DFT results

Ca3 Co1 O1 (Pm$\bar{3}$m, No. 221)
functional: PET-OMat-S (machine-learned potential)
atomic volume: 22 A^3/atom

Al1 Co2 Ga1 Mn2 Ti2 (P$\bar{4}$m2, No. 115)
functional: PBEsol
atomic volume: 12 A^3/atom

Ag1 As1 Ca1 (P$\bar{6}$m2, No. 187)
functional: GAM
atomic volume: 24 A^3/atom
observed: Ag1 As1 Ca1 (P-62m): volume = 21.32 Å³/atom (diffraction)

Cu3Ag6In2 (C2/m)
functional: HSE12s+SOC
atomic volume: 17 A^3/atom

Bi2 Li1 Nb1 O6 (P2$_{1}$/c, No. 14)
functional: SevenNet-0 (machine-learned potential)
atomic volume: 13 A^3/atom

tetragonal TaRu, at 12 GPa
functional: PBEsol
atomic volume: 15 A^3/atom
observed: TaRu (P4/mmm) at ambient pressure: volume = 15.79 Å³/atom (diffraction)

Ge1 N2 Sc3 (P6$_{3}$/mmc, No. 194), at 6 GPa
functional: PBEsol
atomic volume: 13 A^3/atom

Ca1 H2 (Fm$\bar{3}$m, No. 225), -1% biaxial strain in the (001) plane
functional: mBEEF
atomic volume: 14 A^3/atom
observed: unstrained Ca1 H2 (Pnma): volume = 12.23 Å³/atom (293 K, diffraction)

Cd3 Hg2 Te6 Zn1 (Cm, No. 8), -3% biaxial strain in the (001) plane
functional: PET-MAD-S 1.6 (machine-learned potential)
atomic volume: 33 A^3/atom

Cu1 Ir3 Pt4 (P4/mmm, No. 123)
functional: r2SCAN+rVV10
atomic volume: 14 A^3/atom

Al3 As8 Ga3 In2 (P3m1, No. 156), P3m1 order with 40% unlike pairs
functional: r2SCAN
atomic volume: 24 A^3/atom

PuGe3 (Pm-3m)
functional: PBEsol
remark: not the ground state
atomic volume: 18 A^3/atom

B19 MoRh (Pmma, No. 51), +2.4% uniaxial strain along [100]
functional: PBEsol
atomic volume: 14 A^3/atom

Ge2 Pt3 Si1 Ti3 (Imm2, No. 44), +0.8% biaxial strain in the (001) plane
functional: MACE-MPA-0 (machine-learned potential)
atomic volume: 18 A^3/atom

Ir1 Nb1 Si1 (P$\bar{6}$2m, No. 189)
functional: PBEsol
atomic volume: 15 A^3/atom
observed: Ir1 Nb1 Si1 (Pnma): volume = 14.76 Å³/atom (diffraction)

RuNi2Pt2Pd (I-4m2)
functional: PBEsol
atomic volume: 13 A^3/atom

Ag2 Ge1 S2 Se2 Sr1 (P1, No. 1), -2% biaxial strain in the (010) plane
functional: HSE06
atomic volume: 24 A^3/atom

Ca1 Cu3 O4 (Cmmm, No. 65), -1% uniaxial strain along [010]
functional: MACE-MPA-0 (machine-learned potential)
atomic volume: 12 A^3/atom

Al1 V3 (P4/mmm, No. 123)
functional: r2SCAN+rVV10
atomic volume: 14 A^3/atom

Ir5 Mo1 (Cmmm, No. 65)
functional: PET-OMat-S (machine-learned potential)
atomic volume: 15 A^3/atom

Sr3Cd2O5 (Immm)
functional: r2SCAN
atomic volume: 16 A^3/atom

PbSiTeO6 (P-6c2)
functional: PBEsol
atomic volume: 13 A^3/atom

Ni2CoGe (F-43m)
functional: PBEsol
atomic volume: 11 A^3/atom

Al4 La1 Os1 (Pmma, No. 51), -1.2% biaxial strain in the (010) plane
functional: r2SCAN
atomic volume: 19 A^3/atom